Within HSE06@PBE, a two-dimensional crystal of Sn2S3Se is found to have a theoretical electronic band gap of 1.84 eV.
CrMoTe4 (P-6m2, No. 187) (+0.75% [11-20]/[1-100] shear strain) was studied in rev-vdW-DF2, where its magnetization M equals 0.34 μ_B/atom.
WSi (P-6m2, No. 187) was studied in rSCAN, where its atomic volume equals 14.9 A^3/atom.
MnLu2S4 (Fd-3m, No. 227) was studied in PBE, where its highest spin magnetic moment among all atomic sites equals 4.667 μB.
Within PBEsol, SrCaTi2O6 (P4mm) (+3.6% biaxial strain in the (001) plane, other dimensions held) (remark: doubtful) is found to have a hole effective mass mh* harmonically averaged over directions of 1.478 m₀.
Within PET-OMAD-S (machine-learned potential), CdCuS2 (C2/m, No. 12) is found to have a formation energy of -0.29 eV per atom.
Within PBE, ZrHfSi2O8 (C2/m, No. 12) is found to have an atomic volume of 10.4 A^3/atom.
BiSbS3 (Immm, No. 71) was studied in PBEsol, where its theoretical electronic band gap equals 0.00 eV.
Zr2I3Br3 (Pm) (at 0.5 GPa) was studied in PBE+D3(BJ), where its atomic volume equals 32.5 A^3/atom.
delta′-Ti2N (I41/amd, No. 141) was studied in PBE, where its atomic volume equals 12.7 A^3/atom. In experiments on it, the volume is 12.58 Å³/atom (diffraction).
Within PBEsol, CdS (P3m1, No. 156) ((0001) biaxial strain, ε = +3%) is found to have a theoretical electronic band gap of 0.83 eV. In the lab, unstrained CdS (phase not stated) shows a band gap of 2.4 eV (bulk macrocrystals).
GaY3P4 (Pm-3m, No. 221) (constrained to the Y3InP4 lattice) was studied in LDA (remark: doubtful), where its N(E) within ~0.2 eV of EF equals 0.315 states/eV per atom.
Within LDA, TiNi (R-3m, No. 166) is found to have an atomic volume of 12.8 A^3/atom. As measured, TiNi (P21/m) has a volume of 13.69 Å³/atom (diffraction).
Within r2SCAN, M'-type TaLuO4 is found to have an electron effective mass of 1.98 m₀.
Within PBE, Mg3PbSe2Te2 (Pm, No. 6) is found to have a formation energy of -0.84 eV per atom.
Ga3InSe2S2 (P3m1, No. 156) (at 1 GPa) was studied in PBE+D3(BJ), where its volume strain εV equals -2.950 %.
Within PBE+D3(BJ), ZrSSe (R3m, No. 160) is found to have an atomic volume of 22.9 A^3/atom.
Ga2NAs (R3m, No. 160) was studied in LDA, where its N(E) within ~0.2 eV of EF equals 0.147 states/eV per atom.
Within PET-OMat-S (machine-learned potential), Al2InP3 (P3m1, No. 156) is found to have an elastic stiffness constant C44 of 35.72 GPa, a Hill-averaged Poisson ratio of 0.269, a theoretical Vickers hardness (Hv, empirical model) of 6.072 GPa, an isotropic aggregate VP of 6.301 km/s, an aggregate shear-wave velocity VS of 3.542 km/s and a θD from the mean sound velocity of 415.1 K.
Within PBEsol, AlAs ((001) biaxial strain, ε = +0.75%) is found to have an atomic volume of 23.1 A^3/atom. Measurements on unstrained AlAs (F-43m) find a volume of 22.67 Å³/atom (diffraction).
Within PBE+U, Al2EuGe (Pnma, No. 62) is found to have a formation energy of -0.41 eV per atom.
Within PBE, a two-dimensional crystal of MoTaSe4 (uniaxially strained in-plane by +3%, normal to a shortest lattice vector) is found to have a work function φ of 5.43 eV.
Within PBE, Cd2AsBr (P3m1, No. 156) (remark: without LO-TO splitting) is found to have a highest Γ-point phonon frequency of 196 cm⁻¹.
ZrHfSr2O6 (P4/mmm, No. 123) (at 8 GPa) was studied in MS2, where its theoretical electronic band gap equals 3.87 eV.